Simulation summary

r2SCAN meta-GGA run on La3 Mg1 N1 (Pmmm, No. 47), (010) in-plane biaxial strain of -3% finished: unit cell dimension a = 3.595 Å, lattice parameter b = 5.280 Å, unit-cell edge length c = 7.122 Å, density ρ = 5.588 g/cm^3, average nearest-neighbour interatomic distance = 2.746 Å, minimum first-shell distance around N = 2.509 Å
r²SCAN+D3(BJ) run on C10H3Br2Cl2IN2 (P1, No. 1), at 2 GPa finished: unit cell dimension a = 6.427 Å, lattice parameter b = 8.840 Å, unit-cell edge length c = 11.09 Å, density ρ = 2.904 g/cm^3, average nearest-neighbour interatomic distance = 1.400 Å, minimum first-shell distance around N = 1.316 Å [experiment: C10H3Br2Cl2IN2 (P1): a = 6.89, b = 9.064, c = 11.774 Å (single crystal, 110 K, single-crystal X-ray diffraction, on the paper's own axes)]
r2SCAN meta-GGA run on Ta3 W13 (Amm2, No. 38) finished: unit cell dimension a = 6.384 Å, lattice parameter b = 9.033 Å, unit-cell edge length c = 9.040 Å, density ρ = 18.68 g/cm^3, average nearest-neighbour interatomic distance = 2.750 Å, minimum first-shell distance around Ta = 2.760 Å
r2SCAN meta-GGA run on LaGa6Al (P4/mmm), +3% uniaxial strain along [110] finished: unit cell dimension a = 4.680 Å, unit-cell edge length c = 7.317 Å, density ρ = 6.064 g/cm^3, average nearest-neighbour interatomic distance = 2.655 Å, minimum first-shell distance around Al = 2.674 Å, first-shell Al bond distance (max.) = 2.674 Å
HSE06+D3 run on C2H12B2N2 (P2_1/c, No. 14), at 6 GPa finished: unit cell dimension a = 4.192 Å, lattice parameter b = 6.262 Å, unit-cell edge length c = 9.150 Å, density ρ = 1.355 g/cm^3, average nearest-neighbour interatomic distance = 1.107 Å, minimum first-shell distance around H = 1.018 Å [experiment: C2H12B2N2 (P21/c): a = 4.576, b = 6.811 Å (single crystal, 100 K, single-crystal diffraction, on the paper's own axes)]
HSE06 hybrid DFT run on Cl6 K2 Na1 Y1 (R-3, No. 148), (0001) in-plane biaxial strain of -3% finished: unit cell dimension a = 7.291 Å, unit-cell edge length c = 18.85 Å, density ρ = 2.312 g/cm^3, average nearest-neighbour interatomic distance = 2.731 Å, minimum first-shell distance around Na = 2.762 Å, first-shell Na bond distance (max.) = 2.762 Å
r2SCAN meta-GGA run on Bi2 Ca1 Sn2 (R-3m, No. 166), (10-10) in-plane biaxial strain of -3% finished: unit cell dimension a = 4.580 Å, unit-cell edge length c = 26.59 Å, density ρ = 7.371 g/cm^3, average nearest-neighbour interatomic distance = 3.052 Å, minimum first-shell distance around Bi = 3.009 Å, first-shell Bi bond distance (max.) = 3.256 Å
GGA-PBEsol run on BN (F-43m), +2% biaxial strain in the (111) plane finished: unit cell dimension a = 3.652 Å, density ρ = 3.385 g/cm^3, average nearest-neighbour interatomic distance = 1.559 Å, minimum first-shell distance around N = 1.559 Å, first-shell N bond distance (max.) = 1.589 Å, strain along the (111) plane normal = -0.325 % [experiment: unstrained BN (cubic (β), F-43m): density 3480 kg/m³; unstrained BN (zincblende, F-43m): a = 3.611 Å]
r2SCAN meta-GGA run on Ag3 Ba2 S2 Se2 (I4/mmm, No. 139) finished: unit cell dimension a = 4.834 Å, unit-cell edge length c = 19.41 Å, density ρ = 6.006 g/cm^3, average nearest-neighbour interatomic distance = 2.755 Å
r2SCAN meta-GGA run on Al1 Ba2 Ga1 (R3m, No. 160) finished: unit cell dimension a = 4.492 Å, unit-cell edge length c = 27.80 Å, density ρ = 3.808 g/cm^3, average nearest-neighbour interatomic distance = 3.070 Å
r2SCAN meta-GGA run on La2Ir5PtCd (Cm), at 10 GPa finished: unit cell dimension a = 9.626 Å, lattice parameter b = 5.527 Å, unit-cell edge length c = 6.227 Å, density ρ = 15.51 g/cm^3, average nearest-neighbour interatomic distance = 2.669 Å, minimum first-shell distance around La = 2.954 Å
r2SCAN meta-GGA run on Ir1 Mo1 O5 (Amm2, No. 38), at 4 GPa finished: unit cell dimension a = 3.744 Å, lattice parameter b = 3.896 Å, unit-cell edge length c = 12.30 Å, density ρ = 6.812 g/cm^3, average nearest-neighbour interatomic distance = 1.875 Å, minimum first-shell distance around O = 1.763 Å
GGA-PBEsol run on Cu1 In3 P2 Te2 (P-4m2, No. 115) finished: unit cell dimension a = 4.262 Å, unit-cell edge length c = 12.09 Å, density ρ = 5.481 g/cm^3, average nearest-neighbour interatomic distance = 2.555 Å
r2SCAN meta-GGA run on W5Mo (C2/m), +1.2% biaxial strain in the (100) plane finished: unit cell dimension a = 9.953 Å, lattice parameter b = 3.210 Å, unit-cell edge length c = 6.420 Å, density ρ = 17.36 g/cm^3, average nearest-neighbour interatomic distance = 2.759 Å, minimum first-shell distance around Mo = 2.757 Å
HSE06 hybrid DFT run on hexagonal Al4SiC4, uniaxial strain ε = -2% along [0001] finished: unit cell dimension a = 3.276 Å, unit-cell edge length c = 21.24 Å, density ρ = 3.095 g/cm^3, average nearest-neighbour interatomic distance = 1.917 Å, minimum first-shell distance around Al = 1.881 Å, first-shell Al bond distance (max.) = 2.136 Å [experiment: unstrained Al4SiC4 (hexagonal, P63mc): density 3.03 g/cm³; unstrained Al4SiC4 (8H, P63mc): a = 3.277, c = 21.676 Å (X-ray diffraction)]
r²SCAN+rVV10 run on Pt2 Se4 Te2 Zr1 (P3m1, No. 156) finished: unit cell dimension a = 3.826 Å, unit-cell edge length c = 17.07 Å, density ρ = 8.078 g/cm^3, average nearest-neighbour interatomic distance = 2.627 Å
GGA-PBEsol run on Co2 F8 Ni1 Sr1 (P2/m, No. 10) (remark: not the ground state) finished: unit cell dimension a = 4.829 Å, lattice parameter b = 6.574 Å, unit-cell edge length c = 4.877 Å, density ρ = 4.465 g/cm^3, average nearest-neighbour interatomic distance = 2.043 Å, lattice angle β of the conventional cell = 91.81 degrees
r2SCAN meta-GGA run on Ir2 Ru3 Sc6 (Immm, No. 71) finished: unit cell dimension a = 4.544 Å, lattice parameter b = 6.329 Å, unit-cell edge length c = 13.55 Å, density ρ = 8.159 g/cm^3, average nearest-neighbour interatomic distance = 2.739 Å
r2SCAN meta-GGA run on Heusler YPd2Sb finished: unit cell dimension a = 6.772 Å, density ρ = 9.059 g/cm^3, average nearest-neighbour interatomic distance = 2.932 Å
HSE06 hybrid DFT run on RuAgF6 (P-31c) finished: unit cell dimension a = 5.586 Å, unit-cell edge length c = 10.37 Å, density ρ = 3.825 g/cm^3, average nearest-neighbour interatomic distance = 1.936 Å, minimum first-shell distance around F = 1.857 Å, first-shell F bond distance (max.) = 1.857 Å
r2SCAN meta-GGA run on cubic GeS (Fm-3m, No. 225) finished: unit cell dimension a = 5.387 Å, density ρ = 4.447 g/cm^3, average nearest-neighbour interatomic distance = 2.694 Å [experiment: GeS (amorphous): density 3.31 g/cm³ (red-brown form, specific gravity)]
r2SCAN meta-GGA run on Co1 Ni3 Sn2 Y4 (Cm, No. 8), (010) in-plane biaxial strain of -1% finished: unit cell dimension a = 7.635 Å, lattice parameter b = 7.637 Å, unit-cell edge length c = 7.109 Å, density ρ = 6.886 g/cm^3, average nearest-neighbour interatomic distance = 2.611 Å, minimum first-shell distance around Sn = 2.718 Å
HSE06+D3 run on Se1 Te2 (R3m, No. 160), at 1 GPa finished: unit cell dimension a = 4.006 Å, unit-cell edge length c = 19.04 Å, density ρ = 6.290 g/cm^3, average nearest-neighbour interatomic distance = 2.860 Å, minimum first-shell distance around Se = 2.807 Å, first-shell Se bond distance (max.) = 2.807 Å
r2SCAN meta-GGA run on Hg4 Se1 Te4 Zn1 (I-4m2, No. 119), (001) in-plane biaxial strain of +2% finished: unit cell dimension a = 4.620 Å, unit-cell edge length c = 31.18 Å, density ρ = 7.272 g/cm^3, average nearest-neighbour interatomic distance = 2.761 Å, minimum first-shell distance around Te = 2.697 Å, first-shell Te bond distance (max.) = 2.849 Å
GGA-PBEsol run on Ga5 Ru1 U1 (P4/mmm, No. 123), uniaxial strain ε = +0.8% along [001] finished: unit cell dimension a = 4.276 Å, unit-cell edge length c = 6.726 Å, density ρ = 9.286 g/cm^3, average nearest-neighbour interatomic distance = 2.643 Å, minimum first-shell distance around U = 2.944 Å, first-shell U bond distance (max.) = 3.363 Å [experiment: unstrained Ga5 Ru1 U1 (HoGa5Co type, P4/mmm): c = 6.8 Å]
GGA-PBEsol run on Eu2H3Cl (P-3m1), +2.4% biaxial strain in the (0001) plane finished: unit cell dimension a = 4.032 Å, unit-cell edge length c = 6.455 Å, density ρ = 6.257 g/cm^3, average nearest-neighbour interatomic distance = 2.484 Å, minimum first-shell distance around Cl = 3.006 Å, first-shell Cl bond distance (max.) = 3.227 Å
HSE06+D3 run on C38H22 (P21/c), at 2 GPa finished: unit cell dimension a = 11.16 Å, lattice parameter b = 5.710 Å, unit-cell edge length c = 17.69 Å, density ρ = 1.432 g/cm^3, average nearest-neighbour interatomic distance = 1.154 Å, minimum first-shell distance around C = 1.078 Å [experiment: C38H22 (P21/c): a = 11.787, b = 5.957, c = 18.334 Å (single crystal, 173 K, single-crystal X-ray diffraction, on the paper's own axes)]
r2SCAN meta-GGA run on Ca2 Ga1 In1 N2 (P4mm, No. 99) finished: unit cell dimension a = 3.619 Å, unit-cell edge length c = 7.849 Å, density ρ = 4.729 g/cm^3, average nearest-neighbour interatomic distance = 2.104 Å
GGA-PBEsol run on Mn2 Si1 Sn1 Y1 (I4mm, No. 107), uniaxial strain ε = -1% along [110] finished: unit cell dimension a = 3.918 Å, unit-cell edge length c = 11.26 Å, density ρ = 6.642 g/cm^3, average nearest-neighbour interatomic distance = 2.516 Å, minimum first-shell distance around Si = 2.332 Å, first-shell Si bond distance (max.) = 2.332 Å
r2SCAN meta-GGA run on Al1 Ni12 Si3 (P4/mmm, No. 123) finished: unit cell dimension a = 3.478 Å, unit-cell edge length c = 13.92 Å, density ρ = 8.040 g/cm^3, average nearest-neighbour interatomic distance = 2.435 Å, minimum first-shell distance around Al = 2.460 Å, first-shell Al bond distance (max.) = 2.506 Å
r2SCAN meta-GGA run on Pb3SSe2 (P-3m1) finished: unit cell dimension a = 4.321 Å, unit-cell edge length c = 10.58 Å, density ρ = 7.878 g/cm^3, average nearest-neighbour interatomic distance = 3.043 Å, minimum first-shell distance around S = 3.006 Å, first-shell S bond distance (max.) = 3.006 Å
r2SCAN meta-GGA run on Ge3 Ni2 Pd4 (Amm2, No. 38), (001) in-plane biaxial strain of +2% finished: unit cell dimension a = 3.234 Å, lattice parameter b = 12.09 Å, unit-cell edge length c = 6.590 Å, density ρ = 9.806 g/cm^3, average nearest-neighbour interatomic distance = 2.452 Å, minimum first-shell distance around Ni = 2.516 Å